{"compound": "trigonal PdCo4Pt", "space_group": "P3m1", "method": "EAM (force field)", "atomic volume [Å³ per atom]": 12.5}
{"compound": "LiNbO3-type TiZnO3", "method": "rigid-ion Morse (force field)", "atomic volume [Å³ per atom]": 10.1}
{"compound": "rhombohedral ZnNiCo2Sc4", "space_group": "R-3m", "method": "HSE06 hybrid DFT", "atomic volume [Å³ per atom]": 16.0}
{"compound": "tetragonal InPd6V", "space_group": "P4/mmm", "system": "at 10 GPa", "method": "HSE06 hybrid DFT", "atomic volume [Å³ per atom]": 14.5}
{"compound": "monoclinic HfBa2Se4", "space_group": "P2_1/m", "method": "HSE06 hybrid DFT", "atomic volume [Å³ per atom]": 33.8}
{"compound": "rhombohedral Sn2NiPd3Sb6", "space_group": "R-3", "method": "r2SCAN meta-GGA", "atomic volume [Å³ per atom]": 22.6}
{"compound": "hexagonal MoCr4N3", "space_group": "P6_3/mmc", "method": "MACE-MPA-0 (machine-learned potential)", "atomic volume [Å³ per atom]": 9.8}
{"compound": "orthorhombic Ga2MgTe4", "space_group": "Aem2", "method": "PET-OMat-S (machine-learned potential)", "atomic volume [Å³ per atom]": 33.4}
{"compound": "hexagonal ZnAuAs", "space_group": "P6_3mc", "method": "WC", "atomic volume [Å³ per atom]": 20.2}
{"compound": "orthorhombic CoLaSi2", "space_group": "Cmcm", "method": "r2SCAN meta-GGA", "atomic volume [Å³ per atom]": 17.9}
{"compound": "tetragonal Co2TiGe", "space_group": "P4/mmm", "method": "PET-OMat-S (machine-learned potential)", "atomic volume [Å³ per atom]": 12.7}
{"compound": "RhNi3Ag4", "space_group": "R3m", "method": "GGA-PBEsol", "atomic volume [Å³ per atom]": 14.0}
{"compound": "rhombohedral Al2Ga5As4P3", "space_group": "R3m", "method": "GGA-PBEsol", "atomic volume [Å³ per atom]": 21.6}
{"compound": "triclinic C22H12S4", "space_group": "P-1", "system": "at 1 GPa", "experimental value": "C22H12S4 (P-1) at ambient pressure: volume 10.92 Å³/atom (93 K, diffraction)", "method": "r2SCAN+D3(BJ)", "atomic volume [Å³ per atom]": 10.1}
{"compound": "tetragonal IrCo5", "space_group": "P4/mmm", "system": "biaxially strained by -1.5% in the (001) plane", "method": "GGA-PBEsol", "atomic volume [Å³ per atom]": 11.0}
{"compound": "hexagonal Zr3Hf3GeSi2", "space_group": "P-62m", "system": "biaxially strained by +0.5% in the (11-20) plane", "method": "HSE06 hybrid DFT", "atomic volume [Å³ per atom]": 19.7}
{"compound": "rhombohedral ZrMnO3", "space_group": "R3c", "system": "biaxially strained by +0.75% in the (0001) plane", "method": "r2SCAN meta-GGA", "atomic volume [Å³ per atom]": 12.2}
{"compound": "tetragonal Pt2UGe2", "space_group": "P4/nmm", "method": "r2SCAN meta-GGA", "atomic volume [Å³ per atom]": 18.6}
{"compound": "MnCu2TeO6", "space_group": "R3", "method": "GGA-PBEsol", "atomic volume [Å³ per atom]": 10.3}
{"compound": "Ga4CO4", "space_group": "Cmc21", "method": "GGA-PBEsol", "atomic volume [Å³ per atom]": 13.6}
{"compound": "zinc-blende HgO", "experimental value": "HgO (Imm2): volume 16.13 Å³/atom (diffraction)", "method": "MACE-MPA-0 (machine-learned potential)", "atomic volume [Å³ per atom]": 18.7}
{"compound": "trigonal CeAg2N2", "space_group": "P-3m1", "system": "biaxially strained by -2.4% in the (0001) plane", "method": "r2SCAN-L", "atomic volume [Å³ per atom]": 15.2}
{"compound": "Sc6AsN5", "space_group": "P31m", "method": "r2SCAN meta-GGA", "atomic volume [Å³ per atom]": 15.8}
{"compound": "tetragonal Pd5VTe", "space_group": "P4/mmm", "system": "-0.75% [001] uniaxial strain", "method": "GGA-PBEsol", "atomic volume [Å³ per atom]": 16.4}